Simulation summary

At the DFT (PBEsol) level, ScGaAl2N4 in Pm (under +3% of biaxial strain in the (010) plane ({11-20} on the underlying hexagonal axes)) shows an a of 5.293 angstrom, a lattice parameter b of 3.159 angstrom and a c of 5.767 angstrom. According to DFT (r2SCAN), a Nb_Ta center in a sheet of Se2Ta (1 out of 12) has an a of 3.514 angstrom, a thickness d from the bottommost to the topmost atom of 3.504 angstrom, a mean dopant-site bond length (CN = 6) of 2.654 angstrom and a relative variation of the area per atom of -0.030 %. At the DFT (PBEsol) level, a (11-20) film of AlCu (approximately 10 Å thick) shows an a of 4.039 angstrom, a lattice parameter b of 4.768 angstrom, a mean nearest-neighbour distance of 2.481 angstrom and a thickness d from the bottommost to the topmost atom of 8.347 angstrom. At the DFT (r2SCAN) level, Ge2Sc2SeTe4 in Cm, #8 shows an a of 13.18 angstrom, a lattice parameter b of 5.843 angstrom and a c of 9.340 angstrom. At the DFT (PBEsol) level, an In_Zn center (site 1 of 3) in CdS2Se2Zn3 in P3m1, #156 (16.7% In doping) shows an a of 3.963 angstrom, a c of 13.61 angstrom, a mean dopant-site bond length (CN = 4) of 2.712 angstrom and a volume change per atom of 4.721 %. According to DFT (PBEsol), Ta substituting for W in WB4 in Immm (under +1.5% of biaxial strain in the (001) plane, 1 in 6) has an a of 3.002 angstrom, a lattice parameter b of 5.026 angstrom, a c of 5.777 angstrom, a mean dopant-site bond length (CN = 12) of 2.309 angstrom and a volume change per atom of 0.402 %. According to DFT (PBEsol), TiNbC2 in P4/mmm has an a of 3.102 angstrom, a c of 4.364 angstrom, a calculated density of 6.518 g/cm^3, a mean nearest-neighbour distance of 2.182 angstrom and a min. internuclear distance of 2.182 angstrom. At the DFT (PBE) level, CsI3Li2 in Immm, #71 shows an a of 4.956 angstrom, a lattice parameter b of 6.272 angstrom, a c of 14.71 angstrom, a calculated density of 3.830 g/cm^3, a mean nearest-neighbour distance of 3.022 angstrom and an average distance d_avg from Cs to the 8 nearest atoms of 3.998 angstrom. According to DFT (PBE), ordered In0.5Al0.5N in P3m1, #156 has an a of 3.336 angstrom and a c of 5.500 angstrom. According to DFT (PBE), a Hf_Ti center (site 2 of 2) in CoNiSi2Ti2 in Pmn21, #31 (12.5% Hf doping) has an a of 3.687 angstrom, a lattice parameter b of 6.188 angstrom, a c of 7.001 angstrom, a mean dopant-site bond length (CN = 11) of 2.763 angstrom and a volume change per atom of 1.478 %. According to DFT (PBEsol), ordered Hf0.5Zr0.5O2 in I41/a, #88 has an a of 5.048 angstrom, a c of 10.31 angstrom, a calculated density of 8.438 g/cm^3, a mean nearest-neighbour distance of 2.060 angstrom and a min. internuclear distance of 2.056 angstrom. At the DFT (PBEsol) level, Co substituting for Fe (next to 6 Al, 6 Cu and 2 Fe) in Fe3Cu3Al2 in R-3m (8.33% Co) shows an a of 4.069 angstrom, a c of 19.72 angstrom, a mean dopant-site bond length (CN = 14) of 2.648 angstrom and a volume change per atom of -0.327 %. According to DFT (PBEsol), a Hf_Au center in Au in Im-3m, #229 (1 out of 32) has an a of 3.266 angstrom, a mean dopant-site bond length (CN = 8) of 2.835 angstrom and a volume change per atom of 0.386 %. At the DFT (r2SCAN) level, a Se_N center (site 6 of 8) in ordered Sn0.5Si2.5N4 in Pm, #6 (1 out of 16) shows an a of 7.648 angstrom, a lattice parameter b of 2.954 angstrom, a c of 7.901 angstrom, an avg. dopant–NN distance of 2.297 angstrom and a volume change per atom of 0.130 %. When BiSb (R-3m) is measured, the density is 8.392 g/cm³ (284.15 K, specific gravity of Bi-Sb alloy). At the DFT (PBEsol) level, BiSb in R3m, #160 shows an a of 4.428 angstrom, a c of 11.44 angstrom, a calculated density of 8.486 g/cm^3, a mean nearest-neighbour distance of 3.004 angstrom and an average distance d_avg from Sb to the 6 nearest atoms of 3.200 angstrom. At the DFT (PBE) level, a Zr_Y center in AlN4Sc2Y in P2/m, #10 (1 out of 4) shows an a of 5.532 angstrom, a lattice parameter b of 3.192 angstrom, a c of 5.562 angstrom, a mean dopant-site bond length (CN = 6) of 2.232 angstrom and a volume change per atom of -1.695 %. At the DFT (PBEsol) level, ordered Mg2Sn0.5Ge0.5 in P4/mmm, #123 shows an a of 4.620 angstrom and a c of 6.583 angstrom. At the DFT (r2SCAN) level, Cd substituting for Mg (site 1 of 2) in Mg3Zn2O5 in I4/mmm (1 in 15) shows an a of 3.011 angstrom, a c of 21.27 angstrom, a mean dopant-site bond length (CN = 6) of 2.246 angstrom and a volume change per atom of 1.741 %. According to DFT (PBEsol), ordered Mg0.2Cd0.8Ag in P4/mmm, #123 has an a of 3.361 angstrom and a c of 15.97 angstrom. At the DFT (PBEsol) level, a Pb_Al center (site 1 of 3) in Al3Ga2InN6 in P3m1, #156 (1 out of 9) shows an a of 3.240 angstrom, a c of 15.82 angstrom, a mean dopant-site bond length (CN = 4) of 2.291 angstrom and a volume change per atom of 3.700 %. At the DFT (PBEsol) level, MgO6Ta2 in Pmn21, #31 shows an a of 7.497 angstrom, a lattice parameter b of 5.491 angstrom and a c of 5.151 angstrom. According to DFT (r2SCAN), a Cu_Ni center in epsilon-FeSi-type NiSi (12.5% Cu doping) has an a of 4.495 angstrom, a mean dopant-site bond length (CN = 7) of 2.465 angstrom and a volume change per atom of 1.964 %. According to DFT (PBEsol), a Ni_Cu center in cuprite (Cu2O) (1 out of 16) has an a of 4.209 angstrom, a mean dopant-site bond length (CN = 2) of 1.819 angstrom and a volume change per atom of -1.101 %. At the DFT (PBEsol) level, ScGa3O6 in Cm shows an a of 11.14 angstrom, a lattice parameter b of 3.053 angstrom and a c of 6.467 angstrom. According to DFT (PBEsol), FeNi6Pt in Fm-3m, #225 has an a of 7.100 angstrom, a calculated density of 11.19 g/cm^3, a mean nearest-neighbour distance of 2.510 angstrom and an average distance d_avg from Ni to the 12 nearest atoms of 2.510 angstrom. According to PBE+D3(BJ), WMoSe4 in C2/m has an a of 26.13 angstrom, a lattice parameter b of 3.280 angstrom, a c of 5.683 angstrom, a calculated density of 8.323 g/cm^3, a mean nearest-neighbour distance of 2.531 angstrom and a β angle of the conventional unit cell of 102.6 degrees. Experimentally, Co2Si (Pnma) has a = 4.906, b = 3.729, c = 7.09 Å (powder, Guinier X-ray diffraction, on the paper's own axes). At the DFT (PBE) level, Co2Si in Pnma shows an a of 4.882 angstrom, a lattice parameter b of 3.712 angstrom and a c of 7.041 angstrom. At the DFT (PBEsol) level, ordered Cd0.5Mg0.5S in P3m1, #156 shows an a of 4.076 angstrom, a c of 6.578 angstrom, a calculated density of 3.523 g/cm^3, a mean nearest-neighbour distance of 2.469 angstrom and a min. internuclear distance of 2.451 angstrom. At the DFT (r2SCAN) level, a Sn_In center in a sheet of InSe (1 out of 24) shows an a of 4.050 angstrom, a thickness d from the bottommost to the topmost atom of 5.404 angstrom, a mean dopant-site bond length (CN = 4) of 2.776 angstrom and a relative variation of the area per atom of 0.704 %. At the DFT (PBE) level, C3MoNbW in Amm2, #38 shows an a of 2.846 angstrom, a lattice parameter b of 2.959 angstrom, a c of 15.38 angstrom, a calculated density of 10.48 g/cm^3, a mean nearest-neighbour distance of 2.203 angstrom and a min. internuclear distance of 2.191 angstrom. In the lab, SbZn (Pbca) shows a = 6.205, b = 7.746, c = 8.103 Å (orthorhombic SbZn, 300 K, powder XRD, on the paper's own axes) and a density of 6.383 g/cm³. According to DFT (r2SCAN), CdSb-type SbZn has an a of 6.216 angstrom, a lattice parameter b of 7.737 angstrom, a c of 8.135 angstrom, a calculated density of 6.355 g/cm^3, a mean nearest-neighbour distance of 2.660 angstrom and a min. internuclear distance of 2.658 angstrom. According to DFT (r2SCAN), As4In5N in Cm, #8 has an a of 7.226 angstrom, a lattice parameter b of 4.172 angstrom and a c of 17.26 angstrom.